Simulation summary

| Crystal | Symmetry | Case | Theory | Remark | Result | measured |
|---|---|---|---|---|---|---|
| B2 MgPd | - | - | PBE | - | atomic volume 16.6 Å³/atom | volume = 15.19 Å³/atom (diffraction) |
| Al2AgCo | P4/mmm | - | MACE-MPA-0 (machine-learned potential) | not the ground state | atomic volume 14.0 Å³/atom | - |
| ordered In0.125Al0.875N | P4/mmm | - | PBEsol | - | CBM effective mass 0.47 m_0 | - |
| wurtzite InN | P63mc | -1% uniaxial strain along [0001] | PBEsol | - | lowest optical phonon frequency at Γ (imaginary shown as negative) 84.20 1/cm | - |
| MnNi | P4/mmm | -1.5% axial strain in the [001] direction | PBEsol | - | a-axis lattice constant 2.494 angstrom; lattice constant c 3.519 angstrom; density 8.620 g/cm^3; average nearest-neighbor distance 2.491 angstrom; shortest bond length from Ni to its first coordination sphere 2.491 angstrom; maximum distance from Ni to its first-shell neighbors 2.494 angstrom | unstrained MnNi (P4/mmm): a = 2.61, c = 3.49 Å (diffraction) |
| Hf3Si3N8 | R3 | - | PET-MAD-S 1.6+D3(BJ) (machine-learned potential) | - | atomic volume 11.4 Å³/atom | - |
| Ca4CI4 | I4/mmm | at 1.5 GPa | PBEsol | - | atomic volume 27.3 Å³/atom | - |
| Mg4NAsCl2 | I-4m2 | keeping the Mg4NPCl2 lattice | HSE06@PBE | - | theoretical bandgap energy 2.35 eV | - |
| In2Ca | P63/mmc | - | LDA | - | atomic volume 25.2 Å³/atom | - |
| CaCl2 | Fm-3m | - | PBE | - | theoretical lowest direct bandgap 4.861 eV | CaCl2 (Pnnm): band gap = 10.5 eV (single crystal, XPS and quantum yield) |
| ScHO2 | Cmc21 | at 4 GPa | r²SCAN+D3(BJ) | - | atomic volume 10.0 Å³/atom | - |
| NiTiGe | Pnma | +1.2% (010) biaxial strain | PET-OMAD-S (machine-learned potential) | - | atomic volume 13.6 Å³/atom | - |
| SnFeF4 | Cmmm | - | PBEsol | - | largest on-site spin moment 3.558 Bohr magnetons | - |
| HfSrO3 | Imma | -3% (001) biaxial strain | PBE | - | atomic volume 13.5 Å³/atom | - |
| Ru2LaLiO6 | Imm2 | - | r2SCAN | - | density 6.467 g/cm^3; average nearest-neighbor distance 2.032 angstrom; a-axis lattice constant 5.493 angstrom; unit cell dimension b 7.604 angstrom; lattice constant c 5.459 angstrom; average distance from the Li site to its 5 nearest neighbors 2.227 angstrom | - |
| In3TlP4 | P3m1 | - | PBEsol | - | density 5.416 g/cm^3; average nearest-neighbor distance 2.553 angstrom; a-axis lattice constant 4.171 angstrom; lattice constant c 13.69 angstrom; average distance from the P site to its 4 nearest neighbors 2.559 angstrom | - |